{"formula": "stannite Cu2CdSnS4", "sg": "I-42m", "xc": "DFT-HSE06", "calculated bandgap [eV]": 1.09, "experiment": "band gap 1.24 eV (stannite, 300 K, direct, average or recommended value)"}
{"formula": "Zn12CdMg11O24", "sg": "Pm, No. 6", "xc": "r2SCAN+rVV10", "calculated bandgap [eV]": 2.35}
{"formula": "ReMo2AuBi4O16", "sg": "P2, No. 3", "xc": "DFT-HSE06", "calculated bandgap [eV]": 0.36}
{"formula": "Sm2(O2)(SeO3)2·2H2O", "sg": "P21/c", "xc": "r2SCAN+rVV10", "remark": "4f levels left out", "calculated bandgap [eV]": 3.50}
{"formula": "Hg4SrTeS4", "sg": "C2, No. 5", "xc": "r2SCAN+rVV10", "calculated bandgap [eV]": 1.00}
{"formula": "SrNa2GeS4", "sg": "I-42m, No. 121", "xc": "G0W0 with spin-orbit coupling", "calculated bandgap [eV]": 4.60, "experiment": "SrNa2GeS4 (R3c): band gap 3.8 eV (powder, optical absorption edge)"}
{"formula": "GaFe3YB", "sg": "P6/mmm, No. 191", "xc": "DFT-r2SCAN", "calculated bandgap [eV]": 0.00}
{"formula": "cobalt(II) pyrovanadate", "sg": "P21/c, No. 14", "xc": "DFT-HSE06", "calculated bandgap [eV]": 3.26}
{"formula": "Au3LaO6", "sg": "P-3m1, No. 164", "xc": "DFT-HSE06", "calculated bandgap [eV]": 3.03}
{"formula": "Th3GdCa4TlBr23", "sg": "Pm, No. 6", "xc": "DFT-HSE06", "calculated bandgap [eV]": 1.14}
{"formula": "Al16Zn8Li16Se39", "sg": "P1, No. 1", "xc": "DFT-HSE06", "calculated bandgap [eV]": 3.19}
{"formula": "CdLu2Se4", "sg": "Fd-3m, No. 227", "xc": "r2SCAN+rVV10", "calculated bandgap [eV]": 1.05}
{"formula": "SnHfN2", "sg": "R3m, No. 160", "xc": "DFT-HSE06", "calculated bandgap [eV]": 1.51}
{"formula": "BeGe20Si10N40", "sg": "Pm, No. 6", "xc": "DD-r2SCANH with spin-orbit coupling", "calculated bandgap [eV]": 5.02}
{"formula": "Hf3CuN3Se2", "sg": "R-3m, No. 166", "xc": "DFT-r2SCAN", "calculated bandgap [eV]": 0.32}
{"formula": "GaNi2Ge", "sg": "P21, No. 4", "xc": "DFT-r2SCAN", "calculated bandgap [eV]": 0.00}
{"formula": "AgCaAsS3", "sg": "P213, No. 198", "xc": "evGW0", "calculated bandgap [eV]": 4.38}
{"formula": "Mg2Ba2Sb2Te", "sg": "R-3m, No. 166", "xc": "DFT-HSE06", "calculated bandgap [eV]": 1.52}
{"formula": "NaMoSeS", "sg": "P-1", "xc": "r2SCAN+rVV10", "calculated bandgap [eV]": 0.84}
{"formula": "Cs2GeCl4", "sg": "P21212, No. 18", "xc": "DFT-HSE06", "calculated bandgap [eV]": 4.33}
{"formula": "ThNiCu2", "sg": "R-3m", "xc": "DFT-r2SCAN", "calculated bandgap [eV]": 0.00}
{"formula": "Ga4In6TlKO16", "sg": "P2/m, No. 10", "xc": "DFT-HSE06", "calculated bandgap [eV]": 2.22}
{"formula": "Hg2Rh4Mg5", "sg": "I4/mmm, No. 139", "xc": "DFT-r2SCAN", "calculated bandgap [eV]": 0.00}
{"formula": "FeBaKS4", "sg": "Pnma, No. 62", "xc": "DFT-HSE06", "calculated bandgap [eV]": 0.00}